First-principles data

| formula | space group | case | expt. | theory | remark | result |
|---|---|---|---|---|---|---|
| MoCoSi | F-43m | - | - | PET-OMat-S (machine-learned potential) | - | mean atomic volume 14.2 Å3/atom |
| AlBN<sub>2</sub> | P3m1 | - | - | PBE | - | a-axis lattice constant 2.863 Å; cell length c 9.410 Å; density 3.272 g/cm³; average nearest-neighbour interatomic distance 1.666 Å; shortest interatomic distance 1.521 Å |
| V<sub>3</sub>B<sub>2</sub>(100) slab | P4/mbm | film thickness 5.7 Å | - | PBE | - | surface energy 3.92 J/m2 |
| wurtzite H<sub>4</sub>NF | - | neutral hydrogen vacancy defect (VH) (site 2 of 2), supercell size: 36 atoms | - | r2SCAN | - | total magnetization of the cell 1.001 μ_B |
| In<sub>2</sub>Al<sub>2</sub>SbPAs<sub>2</sub> | Pm | - | - | HSE06@PBE | - | computed band-gap energy 0.79 eV |
| indium bismuthide (InBi) | P4/nmm | (100) slab, film thickness 14.7 Å | - | PBEsol | - | average nearest-neighbour interatomic distance 3.088 Å; film thickness (nucleus to nucleus) 12.17 Å; shortest interatomic distance 3.055 Å |
| HfTi<sub>3</sub>N<sub>2</sub> | Pmn2<sub>1</sub> | - | - | WC | doubtful: it includes the strain energy of another functional's geometry | formation energy per atom -1.39 eV/atom |
| Sc3Al2N5 | C2/m | (100) surface, 13.2 Å film | - | PET-OMAD-S (machine-learned potential) | - | surface energy 2.98 J/m2 |
| fluorite-type cobalt disilicide | Fm-3m | neutral interstitial cobalt (Co<sub>i</sub>), Co-rich limit, 24-atom supercell | - | BLYP | doubtful: it includes the strain energy of another functional's geometry | ΔE<sub>f</sub> 0.86 eV |
| ZrTaIr<sub>2</sub>Si<sub>2</sub> | Pmn2<sub>1</sub> | neutral silicon-on-iridium antisite defect (SiIr) (site 2 of 2), supercell size: 24 atoms | - | PBEsol | - | average outward movement of the atoms coordinating the defect site 0.074 Å; maximum host-atom displacement Δr<sub>max</sub> 0.113 Å |
| LaSO(110) slab | Cmce | film thickness 8.2 Å | - | revPBE | - | computed smallest direct gap 2.132 eV |
| RhNiAl<sub>2</sub>(110) slab | P4/mmm | film thickness 8.3 Å | - | r2SCAN | - | work function 4.83 eV |
| TaTiC<sub>2</sub>(110) slab | P4/mmm | film thickness 4.4 Å | - | r2SCAN | doubtful: it includes the strain energy of another functional's geometry | surface energy 1.93 J/m2 |
| nevskite (bismuth monoselenide) | P-3m1 | neutral interstitial carbon (C<sub>i</sub>), supercell size: 36 atoms | - | HSE06 | - | total magnetization of the cell 1.984 μ_B; maximum spin magnetic moment on a single atom 0.392 μ_B |
| B11 TiCu(001) slab | - | film thickness 17.5 Å | - | LDA | - | work function 3.56 eV |
| Pb4HfZrSn2O12 | Amm2 | - | - | PBEsol | - | hole conductivity effective mass (directional harmonic mean) 0.641 m0; largest normal-mode wavenumber at the simulation cell's Brillouin-zone center 809.3 cm^-1 |
| PtNiSi<sub>2</sub>(010) slab | Pmc2<sub>1</sub> | film thickness 11.6 Å | - | PBE | - | DOS within ~0.2 eV of E<sub>F</sub> 0.488 states/eV per atom |
| magnesium plumbide (Mg<sub>2</sub>Pb) | Fm-3m | (111) slab, film thickness 4.0 Å | - | PW91 | doubtful: it includes the strain energy of another functional's geometry | surface energy 0.46 J/m2 |
| Y2Ru2O7 | Fd-3m | - | ordered moment 1.36 μB (cubic pyrochlore, for Ru, neutron powder diffraction) | r2SCAN | - | DOS within ~0.4 eV of E<sub>F</sub> 0.233 states/eV per atom; spin polarization near the Fermi level -98.28 %; maximum spin magnetic moment on a single atom 1.219 μ_B |
| Hf2ZrSnO8 | Pm | - | - | LDA | - | mean atomic volume 10.8 Å3/atom |
| WMoO<sub>6</sub> | Pm | - | - | PBE0@PBE | - | computed smallest direct gap 4.567 eV |
| Al<sub>3</sub>PAs<sub>2</sub> | P3m1 | neutral arsenic-on-phosphorus antisite defect (AsP), supercell size: 24 atoms | - | PBEsol | - | average outward movement of the atoms coordinating the defect site 0.056 Å; maximum host-atom displacement Δr<sub>max</sub> 0.070 Å |
| HfZr<sub>3</sub>Al<sub>12</sub> | Amm2 | - | - | PBEsol | doubtful: it relaxed to a cell whose proportions differ from the given one's by over 8% | DOS within ~0.4 eV of E<sub>F</sub> 0.288 states/eV per atom; mixing energy relative to ZrAl<sub>3</sub> and HfAl<sub>3</sub> in the Fmmm structure 0.039 meV atom⁻¹ |
| KLiTaNbO<sub>6</sub> | F-43m | - | - | LDA | - | formation energy per atom -2.90 eV/atom |